- NaBiTe<sub>2</sub> in R-3m, without spin polarization: r2SCAN V/N 33.0 Å^3/atom
- VNiAl in P4mm: r2SCAN V/N 12.7 Å^3/atom
- AgAlTe2 in I-42d, no spin: r²SCAN+rVV10 V/N 30.2 Å^3/atom; vs observed: AgAlTe2 (I-42d): volume 29.31 Å³/atom (diffraction)
- Ag2In2TeS3 in C2: r²SCAN+rVV10 V/N 26.3 Å^3/atom